DFT results

We ran DFT (r2SCAN) on Al1 Fe3 Y2 [R$\bar{3}$m, rhombohedral] and found that its formation energy is -0.14 eV per atom. When Ga1 Ni3 [I4/mmm, tetragonal] (under uniaxial strain of +1.5% in the [110] direction) is calculated with HISS, the density of states within about 0.2 eV of the Fermi level is 0.375 states/eV per atom, the mean Fermi velocity is 5.755 10⁵ m/s, the energy relative to the unstrained cell is 0.766 meV/atom and the uniaxial stress, positive in tension is 1.172 GPa. When Au3 Cu2 La2 [C2/m, monoclinic] (pressurized to 2 GPa) is calculated with rSCAN, the density of states within about 0.2 eV of the Fermi level is 0.550 states/eV per atom. We ran DFT (r2SCAN) on Hf3 O8 Ti1 [P$\bar{4}$m2, tetragonal] and found that its volume is 10.7 Å³ per atom. When In4 Mn1 Pd5 [P4/mmm, tetragonal] is calculated with DFT (LDA) (remark: not the ground state), the density of states within about 0.2 eV of the Fermi level is 0.421 states/eV per atom, the spin polarisation near the Fermi level is -8.51 % and the largest spin moment on one atom is 3.781 μB. We ran DD-r²SCANH on F4 Si1 [C2/c, monoclinic] ((001) in-plane biaxial strain of +1%) and found that its calculated band gap is 15.48 eV. We ran DFT-PBEsol on Mo1 N2 W1 [P$\bar{6}$m2, hexagonal] and found that its elastic constant C13 is 256.2 GPa, its elastic constant C33 is 731.5 GPa, its elastic constant C44 is 119.0 GPa, its Poisson's ratio (Hill average) is 0.304, its longitudinal speed of sound in a polycrystal is 6.955 km/s and its transverse speed of sound in a polycrystal is 3.694 km/s. We ran mBEEF on body-centered cubic Sn (pressurized to 3 GPa) and found that its density of states within about 0.2 eV of the Fermi level is 0.520 states/eV per atom and its mean Fermi velocity is 16.39 10⁵ m/s. We ran DFT (LDA) on Cl6 Fe1 K1 Y1 [P312, trigonal] and found that its largest spin moment on one atom is 3.352 μB. We ran PET-MAD-S 1.6 (machine-learned potential) on Pd3 Si4 [R$\bar{3}$m, rhombohedral] and found that its volume is 15.7 Å³ per atom. We ran PET-MAD-S 1.6 (machine-learned potential) on Cu2In3Sb2 [C2/m] (remark: without LO-TO splitting) and found that its highest zone-center phonon is 165 cm⁻¹. When Ag3 Pt1 [P6$_{3}$/mmc, hexagonal] (starting from the Cmcm structure) is calculated with SOGGA, the density of states within about 0.2 eV of the Fermi level is 0.297 states/eV per atom, the shear modulus (Hill average) is 34.10 GPa, the Young's modulus (Hill average) is 94.37 GPa, the energy relative to the I4/mmm structure is 183.8 meV/atom, the Poisson's ratio (Hill average) is 0.384 and the longitudinal speed of sound in a polycrystal is 3.832 km/s. When Br8 C10 N2 [P2$_{1}$/c, monoclinic] is calculated with rVV10 (remark: without LO-TO splitting), the highest zone-center phonon is 2077 cm⁻¹. We ran DFT (r2SCAN) on Ir3 Mo1 Ti4 [I4/mmm, tetragonal] (using the Hf$_{4}$MoIr$_{3}$ cell parameters) and found that its bulk modulus is 109 GPa. We ran hybrid DFT (HSE06) on Ba3SrTa2O9 [P63/m] and found that its lattice constant a is 6.076 Å, its lattice constant c is 15.54 Å, its density is 6.720 g/cm³, its mean distance to the nearest neighbour is 2.138 Å, its shortest distance from Ta to its first shell of neighbours is 1.893 Å and its longest distance from Ta to its first shell of neighbours is 2.134 Å. In experiments on it, a = 6.078, c = 15.336 Å (diffraction). When Zr4WN4 [I4/m] is calculated with r²SCAN+rVV10, the density of states within about 0.2 eV of the Fermi level is 0.188 states/eV per atom.